PBEsol+U predicts that alpha-Cr2O3 (+1% (0001) biaxial strain) has a net spin moment of 0.00 μB/atom.
r²SCAN gives InSn (space group Cmme) (at 1.5 GPa) a cell volume per atom of 26.2 A^3/atom.
GGA-PBEsol predicts that ordered Hf0.75Zr0.25O2 (space group #121) (-2% [001] uniaxial strain) has an E_strained − E_unstrained of 4.928 meV per atom and an axial stress under uniaxial loading (tensile positive) of -7.040 GPa.
GGA-PBEsol predicts that Sn3HfO8 (space group #21) (-0.75% (001) biaxial strain) (remark: doubtful) has a directionally averaged hole effective mass (harmonic mean) of 2.827 m_0.
Experimentally, Sn (Fd-3m) has a volume of 34.19 Å³/atom (diffraction). revTPSS predicts that alpha-Sn has a cell volume per atom of 35.1 A^3/atom.
rev-vdW-DF2 gives WSnS3Se (space group #156) an a-axis lattice constant of 3.516 Å, a cell length c of 11.93 Å, a calculated density of 6.210 g/cm^3 and an average nearest-neighbor distance ⟨dNN⟩ of 2.529 Å.
GGA-PBEsol predicts that Ge3Si11 (space group Imm2) (at 3 GPa) has a first-shell Ge bond distance (max.) of 2.366 Å and a volume change of -3.112 %.
GGA-PBEsol gives Ru2C3 (space group #194) a cell volume per atom of 9.1 A^3/atom.
GGA-PBE gives NbN (space group #225) (remark: without LO-TO splitting) a highest-frequency Γ mode without LO–TO splitting of 373 cm-1.
GGA-PBEsol predicts that AlGa5As5Sb (space group #156) has an a-axis lattice constant of 4.045 Å, a cell length c of 20.03 Å, a calculated density of 5.099 g/cm^3 and an average nearest-neighbor distance ⟨dNN⟩ of 2.471 Å.
GGA-PBEsol predicts that a sheet of SnGeSSe (+2% uniaxial strain along a shortest lattice vector) has an average electron effective mass of 0.16 m_0.
CHGNet 0.3.0 (machine-learned potential) gives ZrPbO3 (space group #221) (constrained to the PbTiO3 lattice) (remark: without LO-TO splitting) a highest-frequency Γ mode without LO–TO splitting of 766 cm-1.
LDA predicts that Al2PAs (space group P-4m2) (+3.6% shear strain between [100] and [001]) has a lowest zone-centre optic mode frequency (negative when imaginary) of 118.8 cm-1.
GLLB-SC predicts that Y2PF3 (space group #65) (external pressure of 6 GPa) has a directionally averaged hole effective mass (harmonic mean) of 2.453 m_0.
GGA-PBEsol gives AlGa4InN6 (space group #156) an a-axis lattice constant of 3.223 Å, a cell length c of 15.82 Å, a calculated density of 5.887 g/cm^3 and an average nearest-neighbor distance ⟨dNN⟩ of 1.948 Å.
GGA-PBE predicts that Fe3Pd (space group #12) (remark: not the ground state) has an average DOS within approximately ±0.4 eV of the Fermi level of 1.457 states/eV per atom and a maximum local spin moment of 2.426 Bohr magnetons.
revPBE predicts that γ-Si3N4 (space group #227) (external pressure of 4 GPa) (remark: doubtful) has a directionally averaged hole effective mass (harmonic mean) of 0.746 m_0.
GGA-PBEsol gives delafossite AlAuO2 (space group #166) an E_f of -1.68 eV per atom.
GGA-PBE gives ordered W0.5Mo0.5N (space group #25) ((010) in-plane biaxial strain of +2%, no out-of-plane cell relaxation) an average DOS within approximately ±0.2 eV of the Fermi level of 0.567 states/eV per atom, a Fermi-surface average of vF of 5.028 10⁵ m/s, an E_strained − E_unstrained of 19.02 meV per atom and a mean in-plane stress σ∥ (positive = tensile) of 14.30 GPa.
GGA-PBE gives Co4B3 (space group #15) (+0.5% [001] uniaxial strain) a cell volume per atom of 8.3 A^3/atom.
GGA-PBE predicts that Hf3Si3N8 (space group #174) (remark: without LO-TO splitting) has a highest-frequency Γ mode without LO–TO splitting of 942 cm-1.
r²SCAN gives Cd3Hg3STe5 (space group #47) (constrained to the Pb3Cd3STe5 lattice) (remark: doubtful) an average DOS within approximately ±0.4 eV of the Fermi level of 0.390 states/eV per atom.
GGA-PBEsol predicts that Ga5ScN6 (space group R3) has an E_f of -0.75 eV per atom.
LDA gives AlNi2 (space group #164) an average DOS within approximately ±0.2 eV of the Fermi level of 0.531 states/eV per atom.
PET-OMAD-S+D3(BJ) (machine-learned potential) gives InSb3S6 (space group #160) (applied [11-20]–[1-100] shear of +6.75%) an E_strained − E_unstrained of 7.576 meV per atom and a σ_shear of 1.609 GPa.
GGA-PBE predicts that LaYCo4P4 (space group C2/m) (+2% biaxial strain in the (001) plane, other dimensions held) has a calculated bandgap of 0.00 eV.
GGA-PBE predicts that Cu6WZr (space group #25) has a cell volume per atom of 13.7 A^3/atom.
LDA gives Sn2GeSi (space group R3m) a cell volume per atom of 27.1 A^3/atom.
r²SCAN gives Sr2CuCl4I2 (space group I4/mmm) (at 3 GPa) an average DOS within approximately ±0.2 eV of the Fermi level of 0.240 states/eV per atom.
WC predicts that Ni3PtGe4 (space group #26) (+1.5% [100] uniaxial strain) has an average DOS within approximately ±0.4 eV of the Fermi level of 0.314 states/eV per atom and an axial stress under uniaxial loading (tensile positive) of 1.120 GPa.
LDA gives ordered Hg0.5Zn0.5S (space group #156) an a-axis lattice constant of 3.906 Å, a cell length c of 32.67 Å, a calculated density of 6.349 g/cm^3, an average nearest-neighbor distance ⟨dNN⟩ of 2.370 Å, a shortest bond length from Hg to its first coordination sphere of 2.463 Å and a first-shell Hg bond distance (max.) of 2.503 Å.
MACE-MPA-0 (machine-learned potential) gives gamma′-NiFe3N (+1.5% [110] uniaxial strain, lateral dimensions fixed) an E_strained − E_unstrained of 2.319 meV per atom and an axial stress under uniaxial loading (tensile positive) of 4.610 GPa.